Calculated properties

fcc Co was studied in PBEsol, where its volume equals 10.4 Å³/atom. In the lab, it shows a volume of 11.13 Å³/atom (diffraction).

P2ScZr3 (space group I4mm) was studied in HSE06, where its volume equals 18.3 Å³/atom.

Within PBEsol, Ag3Au3Sn2 (space group Pmm2) (SL with (m, n) = (1, 1)) is found to have a volume of 18.5 Å³/atom.

BaAuSi (space group P-6m2) was studied in WC, where its volume equals 26.5 Å³/atom.